Calculated properties

C16 Zr2Ni in I4/mcm, no. 140 by PBEsol => effective isotropic shear modulus μ 24.1 GPa, Young's modulus of a randomly oriented polycrystal 68.0 GPa, isotropic Poisson's ratio 0.413, C11 178 GPa, C12 133 GPa, C13 94.7 GPa; vs lab value: C11 = 159 GPa (CuAl2 (C16) type), C12 = 128.2 GPa (single crystal, 293 K), C13 = 85.7 GPa (single crystal, 293 K); Zr2Ni (I4/mcm): Young's modulus = 76.82 GPa (polycrystal, film, nanoindentation)
MnB4 in P21/c by AM05 => mean atomic volume 7 Å^3/atom; vs lab value: MnB4 (C2/m): volume = 7.33 Å³/atom (diffraction)
MnPt in P4/mmm by PBE => c-axis length 3.715 Å; vs lab value: a = 2.726, c = 3.712 Å (diffraction)
calcium metavanadate in C2/m, no. 12 by PBEsol => ε_s 11; vs lab value: static permittivity = 10.2 (monoclinic, ceramic, microwave frequency, 95.5% dense)
BaSnS2 in P21/c, no. 14 by revPBE+D3 => lattice parameter a 6.088 Å, b 11.965 Å, c-axis length 6.200 Å, ∠(a, c) 97.57 °; vs lab value: a = 6.092, b = 12.162, c = 6.246 Å (monoclinic, P21/c setting, powder XRD, on the paper's own axes)
L21 Pd2HfAl by optB86b-vdW => mean atomic volume 16 Å^3/atom
fcc aluminium by rev-vdW-DF2 => longitudinal wave velocity v_l 6.46 km s⁻¹, transverse sound velocity v_t 3.21 km s⁻¹, T_D 421 K; vs lab value: longitudinal speed of sound = 6300 m/s (typical value), transverse speed of sound = 3.08 km/s (293 K, isotropic solid), Debye temperature = 394 K (moderate-temperature value)
rock-salt manganese monoxide by r2SCAN+U => E_form -2.0 eV per atom; vs lab value: formation enthalpy = -385.1 kJ/mol (cubic, 298 K)
Heusler Ru2MnGa in Fm-3m, no. 225 by SCAN => mean atomic volume 13 Å^3/atom
Pb4(BO3)2(SO4) in P21/c, no. 14 by BEEF-vdW => E_form -1.7 eV per atom
titanium dodecaberyllide in I4/mmm, no. 139 by MS2 => mean atomic volume 8 Å^3/atom
tetragonal bismuthyl iodide in P4/nmm, no. 129 by revPBE (remark: it relaxed far from the starting structure; the highest of several in any direction) => ν_LO(Γ) 455 cm⁻¹
ReB4 in P63/mmc by PBE+D3 => K_0 324 GPa
Ba2GdInTe5 in Cmc21, no. 36 by BLYP => lattice parameter a 4.686 Å, b 21.254 Å, c-axis length 14.734 Å; vs lab value: a = 4.501, b = 20.064, c = 14.078 Å (153 K, diffraction, on the paper's own axes)
Ba5(BO3)3F in Pnma, no. 62 by PBEsol => calculated smallest valence-to-conduction band separation at the same k-point 4.11 eV; vs lab value: optical gap = 5.3 eV (orthorhombic, Sr5(BO3)3F type, single crystal, 300 K, optical absorption)
calcium diiodide in P-3m1, no. 164 by PET-MAD (a learned potential that was trained on r2SCAN), at its own relaxed structure and not DFT's => mean atomic volume 42 Å^3/atom
yttrium platinum antimonide in F-43m, no. 216 by BEEF-vdW => E_form -1.2 eV per atom
CsBiGeS4 in P21/c, on the r2SCAN+rVV10 structure by HLE17 => calculated energy gap 2.3 eV; vs lab value: CsBiGeS4 (monoclinic): band gap = 2.28 eV
CsErZnSe3 in Cmcm, no. 63, on the r2SCAN+rVV10 structure by PBE0 (remark: 4f levels left out) => calculated smallest valence-to-conduction band separation at the same k-point 3.81 eV; vs lab value: optical gap = 2.56 eV (for the face normal to the 10.9 Å axis, at an unstated temperature, by optical absorption, on a single crystal)
Mg10Si3O14(OH)4 in Pnn2 by PBE0 => mean atomic volume 9 Å^3/atom; vs lab value: volume = 8.94 Å³/atom (diffraction)
uranium tetraboride in P4/mbm, no. 127 by optB88-vdW => net magnetic moment μ 0.0 μB/atom
avicennite (thallium sesquioxide), on the r2SCAN structure by HSE06 with spin-orbit coupling => calculated energy gap 0.2 eV; vs lab value: band gap = 1.4 eV (degenerate n-type)
dithallium tritelluride in Cc, no. 9 by vdW-DF3-opt2 => calculated smallest valence-to-conduction band separation at the same k-point 0.58 eV; vs lab value: Tl2Te3 (C2/c): band gap = 0.7 eV (single crystal, conductivity and Hall effect)
AlB2-type manganese diboride by LAK => E_form -0.3 eV per atom; vs lab value: formation enthalpy = -94.1 kJ/mol (hexagonal, 298.15 K)
EuPd2Si2 in I4/mmm, no. 139 by PBE (remark: without LO-TO splitting) => highest-frequency Γ mode without LO–TO splitting 354 cm⁻¹; vs lab value: highest zone-centre phonon = 339 cm⁻¹ (tetragonal ThCr2Si2-type, single crystal, 300 K, Raman scattering)
fluorite-type strontium dichloride in Fm-3m, no. 225 by vdW-DF2 => C33 68.9 GPa, C44 8.4 GPa, C66 8.4 GPa; vs lab value: C44 = 9.72 GPa (195 K, ultrasonic pulse echo)
alpha-Mg3Bi2 in P-3m1 by r2SCAN+D4 => K_0 42 GPa; vs lab value: bulk modulus = 37 GPa (trigonal CaAl2Si2-type, 300 K, equation of state fit to powder XRD)
beta-pyrochlore CsOs2O6 by HSE06 => lattice parameter a 10.144 Å; vs lab value: a = 10.149 Å (β-pyrochlore)
β-lithium gallium oxide by optB86b-vdW => K_0 91 GPa
BaV2O5(SeO3) in Pnma, no. 62 by BEEF-vdW => calculated smallest valence-to-conduction band separation at the same k-point 1.88 eV; vs lab value: band gap = 2.13 eV (powder, UV-vis diffuse reflectance)
NiSO4·H2O in C2/c by BLYP => E_form -1.1 eV per atom
PbCuAsS3 in Pmn21 by revTPSS => mean atomic volume 22 Å^3/atom; vs lab value: volume = 22.49 Å³/atom (diffraction)